Simulation summary

BiSeI (Pnma), (010) surface, 6.3 Å film
functional: r2SCAN
CBM depth below vacuum: 4.12 eV
experiment: BiSeI (Pnma): electron affinity = 4.1 eV (film, UPS ionisation energy minus the measured optical gap)

rhombohedral MgCd2HgTe4 (R3m), (11-20) surface, 4.6 Å film
functional: HSE06
CBM depth below vacuum: 3.18 eV

monoclinic CdZn4Te5 (Cm), (010) surface, 8.7 Å film
functional: r2SCAN+D4
CBM depth below vacuum: 3.23 eV

RhSbSe4, free-standing 2D crystal
functional: WC
CBM depth below vacuum: 4.83 eV

orthorhombic CdZn2S3 (Imm2), (100) surface, 5.8 Å film
functional: r2SCAN+D4
CBM depth below vacuum: 3.57 eV

orthorhombic YWN3 (Ama2), (100) surface, 7.5 Å film
functional: PBEsol
CBM depth below vacuum: 2.54 eV

orthorhombic Ba2CaS3 (Immm), (010) surface, 12.3 Å film
functional: HSE06
CBM depth below vacuum: 1.74 eV

rhombohedral CaBi2O4 (R-3m), free-standing 2D crystal, 1 layer
functional: mBEEF
CBM depth below vacuum: 1.58 eV

Pb2CdSnTe4 (R3m), (11-20) surface, 4.5 Å film
functional: PBEsol
CBM depth below vacuum: 3.87 eV

monoclinic CdGa2SnO6 (C2/c), (001) surface, 5.5 Å film
functional: HSE06
CBM depth below vacuum: 4.07 eV

orthorhombic dicadmium stannate, (010) surface, 9.9 Å film
functional: LDA
CBM depth below vacuum: 5.54 eV

orthorhombic Y2S2Se (Immm), (010) surface, 10.7 Å film
functional: HSEsol
CBM depth below vacuum: 3.51 eV